DFT results

Compound & Space group & System & Functional & Result & experiment \\
\hline
monoclinic Cd$_3$TeO$_6$ & - & (001) plane strained biaxially by -1% & DFT-PBEsol & lattice parameter a 5.461 Å; cell parameter along the b axis 5.607 Å; lattice parameter c 9.798 Å; calculated density 7.433 g/cm3; average nearest-neighbour interatomic distance 2.028 Å; minimum first-shell distance around O 1.930 Å & Cd3TeO6 (P21/c): a = 5.499, b = 5.639 Å (X-ray diffraction, on the paper's own axes) \\
ZnZrH6 & R-3m & at 10 GPa & DFT-PBEsol & lattice parameter a 3.264 Å; lattice parameter c 15.99 Å; calculated density 5.492 g/cm3; average nearest-neighbour interatomic distance 1.844 Å; minimum first-shell distance around Zn 1.705 Å; d$_{max}$ from Zn to its first coordination shell 1.705 Å & - \\
Sn$_3$Ge$_4$Si$_3$ & #8 & (100) plane strained biaxially by -0.8% & DFT-PBE & lattice parameter a 13.88 Å; cell parameter along the b axis 4.171 Å; lattice parameter c 10.21 Å; calculated density 4.692 g/cm3; average nearest-neighbour interatomic distance 2.514 Å; minimum first-shell distance around Sn 2.590 Å & - \\
Au$_2$ZnIn & #187 & under 0.5 GPa pressure & DFT (LDA) & lattice parameter a 3.885 Å; lattice parameter c 17.67 Å; calculated density 12.38 g/cm3; average nearest-neighbour interatomic distance 2.669 Å; Zn-site bond length averaged over the 6 nearest neighbours 2.621 Å & - \\
Cd$_4$SSe$_2$Te & #156 & (0001) plane strained biaxially by -2% & DFT-PBEsol & lattice parameter a 4.245 Å; lattice parameter c 14.43 Å; calculated density 5.660 g/cm3; average nearest-neighbour interatomic distance 2.602 Å; minimum first-shell distance around Se 2.612 Å; d$_{max}$ from Se to its first coordination shell 2.642 Å & - \\
ZrGeTe & #129 & ε_[001] = +2.4%, uniaxial & PBE+D3(BJ) & lattice parameter a 3.819 Å; lattice parameter c 8.697 Å; calculated density 7.631 g/cm3; average nearest-neighbour interatomic distance 2.836 Å; minimum first-shell distance around Te 2.935 Å; d$_{max}$ from Te to its first coordination shell 3.425 Å & unstrained ZrGeTe (P4/nmm): a = 3.83, c = 8.6 Å (diffraction); unstrained ZrGeTe (tetragonal, P4/nmm): density = 7.66 g/cm³ (X-ray density) \\
4H-SiC & #186 & under 3 GPa pressure & DFT-PBEsol & lattice parameter a 3.064 Å; lattice parameter c 10.03 Å; calculated density 3.266 g/cm3; average nearest-neighbour interatomic distance 1.876 Å; minimum first-shell distance around Si 1.875 Å; d$_{max}$ from Si to its first coordination shell 1.886 Å & SiC (4H, P63mc) at ambient pressure: a = 3.073, c = 10.053 Å (300 K, X-ray diffraction), density = 3.21 g/cm³ \\
V$_4$Zn$_5$ & #139 & (001) plane strained biaxially by -1.6% & DFT-PBEsol & lattice parameter a 8.592 Å; lattice parameter c 3.234 Å; calculated density 7.383 g/cm3; average nearest-neighbour interatomic distance 2.541 Å; minimum first-shell distance around V 2.517 Å; d$_{max}$ from V to its first coordination shell 3.234 Å & unstrained V4Zn5 (I4/mmm): a = 8.91, c = 3.22 Å \\
AgPb & Pm-3m & - & DFT-PBE & lattice parameter a 3.657 Å; calculated density 10.70 g/cm3; average nearest-neighbour interatomic distance 3.167 Å & - \\
Mg$_2$PtPb & #194 & under 2 GPa pressure & DFT-PBEsol & lattice parameter a 4.694 Å; lattice parameter c 8.343 Å; calculated density 9.405 g/cm3; average nearest-neighbour interatomic distance 2.704 Å; minimum first-shell distance around Mg 2.702 Å; d$_{max}$ from Mg to its first coordination shell 3.083 Å & - \\
AlGa$_3$N$_2$P$_2$ & #156 & (0001) plane strained biaxially by +0.8% & DFT-PBEsol & lattice parameter a 3.529 Å; lattice parameter c 11.62 Å; calculated density 4.323 g/cm3; average nearest-neighbour interatomic distance 2.054 Å; minimum first-shell distance around Ga 1.950 Å; d$_{max}$ from Ga to its first coordination shell 2.352 Å & - \\
SnGeSb$_2$Te$_5$ & #160 & (0001) plane strained biaxially by -2.4% & r²SCAN+rVV10 & lattice parameter a 4.172 Å; lattice parameter c 55.59 Å; calculated density 6.379 g/cm3; average nearest-neighbour interatomic distance 2.947 Å; minimum first-shell distance around Sn 2.924 Å; d$_{max}$ from Sn to its first coordination shell 2.924 Å & unstrained SnGeSb2Te5 (trigonal, P-3m1): density = 6.46 g/cm³ (X-ray density) \\
Ba$_3$Ti$_2$SnO$_9$ & #25 & - & DFT-PBE & lattice parameter a 4.076 Å; cell parameter along the b axis 12.16 Å; lattice parameter c 4.200 Å; calculated density 6.145 g/cm3; average nearest-neighbour interatomic distance 2.134 Å; minimum first-shell distance around Sn 2.038 Å & - \\
Lu$_4$Fe$_{13}$C$_4$ & #65 & - & DFT-PBE & lattice parameter a 11.79 Å; cell parameter along the b axis 11.98 Å; lattice parameter c 3.863 Å & - \\
SnGeSe$_2$ & #26 & - & rVV10 & lattice parameter a 4.088 Å; cell parameter along the b axis 4.559 Å; lattice parameter c 11.56 Å; calculated density 5.386 g/cm3; average nearest-neighbour interatomic distance 2.665 Å & - \\
GeSiO$_4$ & #69 & - & DFT (r2SCAN) & lattice parameter a 5.388 Å; cell parameter along the b axis 12.82 Å; lattice parameter c 13.41 Å; calculated density 2.363 g/cm3; average nearest-neighbour interatomic distance 1.642 Å & - \\
Fe$_8$Co$_7$Ni & #123 & under 6 GPa pressure & DFT-PBE & lattice parameter a 2.821 Å; lattice parameter c 22.48 Å; calculated density 8.521 g/cm3; average nearest-neighbour interatomic distance 2.437 Å; minimum first-shell distance around Co 2.427 Å; d$_{max}$ from Co to its first coordination shell 2.444 Å & - \\
HfZr$_2$TiO$_8$ & #82 & ε_[001] = +3%, uniaxial & DFT-PBEsol & lattice parameter a 4.987 Å; lattice parameter c 10.67 Å; calculated density 6.717 g/cm3; average nearest-neighbour interatomic distance 1.967 Å; minimum first-shell distance around Hf 2.024 Å; d$_{max}$ from Hf to its first coordination shell 2.024 Å & - \\
Pt$_4$Ni$_2$CuAgAl$_8$ & #44 & (001) plane strained biaxially by +1% & DFT-PBE & lattice parameter a 6.116 Å; cell parameter along the b axis 6.202 Å; lattice parameter c 11.98 Å; calculated density 9.392 g/cm3; average nearest-neighbour interatomic distance 2.591 Å; minimum first-shell distance around Al 2.554 Å & - \\
TiCo & #221 & - & DFT-PBEsol & lattice parameter a 2.942 Å; calculated density 6.965 g/cm3; average nearest-neighbour interatomic distance 2.548 Å & a = 2.986 Å (powder, X-ray diffraction) \\
YCrIr3B & P6/mmm & - & DFT-PBE & lattice parameter a 5.451 Å; lattice parameter c 7.129 Å & - \\
Cr$_2$WMoN$_4$ & #156 & (0001) plane strained biaxially by -2% & DFT-PBE & lattice parameter a 2.743 Å; lattice parameter c 11.00 Å; calculated density 10.18 g/cm3; average nearest-neighbour interatomic distance 2.071 Å; minimum first-shell distance around W 2.109 Å; d$_{max}$ from W to its first coordination shell 2.112 Å & - \\
GeSiCSn & #156 & under 16 GPa pressure & DFT-PBEsol & lattice parameter a 3.467 Å; lattice parameter c 18.33 Å; calculated density 6.042 g/cm3; average nearest-neighbour interatomic distance 2.057 Å; minimum first-shell distance around Si 1.826 Å; d$_{max}$ from Si to its first coordination shell 1.849 Å & - \\
HfZrSn2Se8 & - & sheet & DFT-PBEsol & lattice parameter a 3.708 Å; cell parameter along the b axis 13.31 Å; average nearest-neighbour interatomic distance 2.679 Å; separation of the outermost nuclei along the surface normal 3.201 Å; minimum first-shell distance around Se 2.660 Å; d$_{max}$ from Se to its first coordination shell 2.774 Å & - \\